1. Cu$_2$LaO$_2$ScTe$_2$ in P4mm, No. 99: DFT-r2SCAN enthalpy of formation -1.9 eV per atom
2. BrClV in P3m1, No. 156: HSE06+D3(BJ) (remark: not the ground state) enthalpy of formation -1.7 eV per atom
3. O$_3$PbTa in Pm$\bar{3}$m, No. 221: DFT-r2SCAN enthalpy of formation -2.2 eV per atom
4. Ca3Mg3Ag2Au4 in Cm: DFT-HSE06 enthalpy of formation -0.5 eV per atom
5. SSbSc$_2$ in R3m, No. 160: DFT-PBEsol enthalpy of formation -1.3 eV per atom
6. Ge$_3$Si$_2$Sn$_3$ in R3m, No. 160: DFT-HSE06 enthalpy of formation 0.2 eV per atom
7. AuF$_6$Na in R$\bar{3}$, No. 148: SevenNet-0+D3(BJ) (machine-learned potential) enthalpy of formation -1.4 eV per atom
8. PtGe in P213: DFT-HSE06 enthalpy of formation -0.4 eV per atom; vs observed: PtGe (Pnma): formation enthalpy -90.79 kJ/mol (direct synthesis calorimetry)